Simulation summary

1. Al3Cu2Ag2 (space group I4mm), +1% biaxial strain in the (001) plane: SevenNet-l3i5 (machine-learned potential) (remark: doubtful: it relaxed to a cell whose proportions differ from the given one's by over 8%) mean atomic volume 15.3 A^3/atom
2. NiLaBN (space group P4/nmm), +3% biaxial strain in the (100) plane: PET-MAD-S 1.6 (machine-learned potential) mean atomic volume 13.3 A^3/atom [measured: unstrained NiLaBN (P4/nmm): volume = 13.29 Å³/atom (diffraction)]
3. SnGeSi5C5 (space group Cm), +2% biaxial strain in the (001) plane: PET-MAD-S 1.6 (machine-learned potential) mean atomic volume 17.8 A^3/atom
4. Ni10GdSi2 (space group Immm): PBE+U mean atomic volume 12.1 A^3/atom
5. Hf2ZrTiO8 (space group Pm), +1.5% biaxial strain in the (001) plane: GGA-PBEsol mean atomic volume 11.2 A^3/atom
6. Cr2OSI2 (space group Pmm2), at 2 GPa: DFT-LDA mean atomic volume 20.7 A^3/atom
7. Ba3Zr2SnO9 (space group P4/mmm): rigid-ion Morse (force field) mean atomic volume 14.5 A^3/atom
8. In4PAs2Sb (space group Amm2), +1.6% uniaxial strain along [010]: GGA-PBE mean atomic volume 30.7 A^3/atom
9. NiPtFe2 (space group P2/m), +1.5% biaxial strain in the (001) plane: PET-OMat-S (machine-learned potential) mean atomic volume 13.0 A^3/atom
10. BaTeF6 (space group Fdd2), -1% uniaxial strain along [010]: r²SCAN mean atomic volume 15.9 A^3/atom [measured: unstrained BaTeF6 (Fdd2): volume = 16.11 Å³/atom (diffraction)]
11. Hg2ZnCdTe4 (space group P-42m): CHGNet 0.3.0 (machine-learned potential) mean atomic volume 34.9 A^3/atom
12. zinc-blende AlAs (space group F-43m), +0.75% biaxial strain in the (001) plane: GGA-PBE mean atomic volume 23.7 A^3/atom [measured: unstrained AlAs (F-43m): volume = 22.67 Å³/atom (diffraction)]
13. V6BC3 (space group P-3m1): GGA-PBE mean atomic volume 10.4 A^3/atom
14. cubic BaTiO3 (space group Pm-3m): optB88-vdW mean atomic volume 13.1 A^3/atom [measured: volume = 13.61 Å³/atom (diffraction)]
15. Cs3BiSbCl9 (space group P3m1): GGA-PBE mean atomic volume 36.5 A^3/atom
16. SnSSe (space group P-3m1): rev-vdW-DF2 mean atomic volume 24.6 A^3/atom
17. AlInPAs (space group P3m1), +4.5% uniaxial strain along [11-20]: GGA-PBE mean atomic volume 25.4 A^3/atom
18. AlGa2N3 (space group P3m1), +2% biaxial strain in the (0001) plane: PET-MAD-S 1.6 (machine-learned potential) mean atomic volume 11.4 A^3/atom
19. hexagonal close-packed magnesium metal, +1.5% biaxial strain in the (10-10) plane: PET-OMAD-S (machine-learned potential) mean atomic volume 22.8 A^3/atom [measured: unstrained Mg (P63/mmc): volume = 23.24 Å³/atom (diffraction)]
20. aluminium phosphide (AlP) (space group P63/mmc): rVV10 mean atomic volume 26.4 A^3/atom
21. niobium arsenide (NbAs) (space group I41md): SevenNet-l3i5 (machine-learned potential) mean atomic volume 17.8 A^3/atom [measured: volume = 17.39 Å³/atom (diffraction)]
22. cubic magnesium stannide, at 1 GPa: GGA-PBE mean atomic volume 25.8 A^3/atom [measured: Mg2Sn (Fm-3m) at ambient pressure: volume = 25.80 Å³/atom (diffraction)]
23. Ti3ZrSi2Ge2 (space group Pm), -1.6% biaxial strain in the (010) plane: r²SCAN mean atomic volume 15.8 A^3/atom
24. Cd3Zn5 (space group Pmm2), at 3 GPa: PET-MAD-S 1.6 (machine-learned potential) (remark: doubtful: it relaxed to a cell whose proportions differ from the given one's by over 8%) mean atomic volume 16.5 A^3/atom
25. Zn5MgO6 (space group P3m1), +2% biaxial strain in the (0001) plane: PET-OMAD-S (machine-learned potential) mean atomic volume 12.0 A^3/atom
26. Mn3Er2B6 (space group Cmmm): GGA-PBE mean atomic volume 10.7 A^3/atom
27. NiAgIn3 (space group P3m1), -0.5% biaxial strain in the (10-10) plane: PET-MAD-S 1.6 (machine-learned potential) mean atomic volume 19.7 A^3/atom
28. WTiO5 (space group Pmc21): GGA-PBEsol mean atomic volume 15.9 A^3/atom
29. Al3Cu2Co (space group P4/mmm): EAM (force field) (remark: doubtful: it relaxed to a cell whose proportions differ from the given one's by over 8%) mean atomic volume 14.4 A^3/atom
30. CuHf (space group P-6m2): MACE-MPA-0 (machine-learned potential) mean atomic volume 17.9 A^3/atom
31. Li4Cl3Br (space group Cmmm), -2% uniaxial strain along [100]: vdW-DF2 mean atomic volume 18.7 A^3/atom
32. Ge11Si (space group P3m1): GGA-PBE mean atomic volume 23.5 A^3/atom